Simulation summary

MACE-MPA-0 (machine-learned potential) run on PbGeO2S2 (Cmmm) (remark: without LO-TO splitting) finished: highest zone-center phonon = 434 cm⁻¹
PBE run on SiGe2C (P-4m2) (remark: without LO-TO splitting) finished: highest zone-center phonon = 553 cm⁻¹
PET-OMat-S (machine-learned potential) run on Sc3B5N8 (C2) (remark: without LO-TO splitting) finished: highest zone-center phonon = 1255 cm⁻¹
PET-OMat-S (machine-learned potential) run on NbP (I41md), +0.5% biaxial strain in the (001) plane (remark: without LO-TO splitting) finished: highest zone-center phonon = 363 cm⁻¹; vs lab value: unstrained NbP (I41md): highest zone-centre phonon 391 cm⁻¹ (single crystal, Raman at room temperature)
MACE-MPA-0 (machine-learned potential) run on bismuth scandium oxide (P4mm), pressure: 16 GPa (remark: without LO-TO splitting) finished: highest zone-center phonon = 692 cm⁻¹
PBEsol run on ThGa2 (P6/mmm), -0.75% (0001) biaxial strain (remark: without LO-TO splitting) finished: highest zone-center phonon = 276 cm⁻¹
SevenNet-l3i5 (machine-learned potential) run on Ru2Ni (P63/mmc) (remark: without LO-TO splitting) finished: highest zone-center phonon = 287 cm⁻¹
LDA run on LiPdGa2 (Fm-3m), at 15 GPa (remark: without LO-TO splitting) finished: highest zone-center phonon = 427 cm⁻¹